Calculated properties

| compound | symmetry | theory | volume [Å³/atom] | expt. |
|---|---|---|---|---|
| monoclinic In₃GaAl₂O₉ | Cm, no. 8 | r2SCAN meta-GGA | 11.1 | - |
| trigonal Li₇Co₂O₇ | P3̄1m, no. 162 | r2SCAN meta-GGA | 9.0 | - |
| orthorhombic LuPaPt₂ | Pmmn, no. 59 | r2SCAN meta-GGA | 21.7 | - |
| orthorhombic SmTmO₃ | Pnma, no. 62 | DFT (PBE) | 14.3 | - |
| tetragonal Ti₃N₄ | I4/mmm, no. 139 | r2SCAN meta-GGA | 10.2 | - |
| rhombohedral CdFeO₃ | R3̄, no. 148 | r2SCAN meta-GGA | 11.5 | - |
| monoclinic K₄Nb₄V₂O₁₇ | Cm, no. 8 | r2SCAN meta-GGA | 14.7 | - |
| tetragonal LuZrSn₄ | I4₁md, no. 109 | r2SCAN meta-GGA | 24.0 | - |
| orthorhombic TcP | Pnma, no. 62 | r2SCAN meta-GGA | 13.5 | - |
| rhombohedral TlTa(BO₃)₂ | R3̄c, no. 167 | r2SCAN meta-GGA | 13.2 | - |
| MoTe2 | P-6m2 | r2SCAN+D4 | 28.5 | MoTe2 (P63/mmc): volume 24.96 Å³/atom (diffraction) |
| hexagonal PmCuGe | P6̄m2, no. 187 | r2SCAN meta-GGA | 20.6 | - |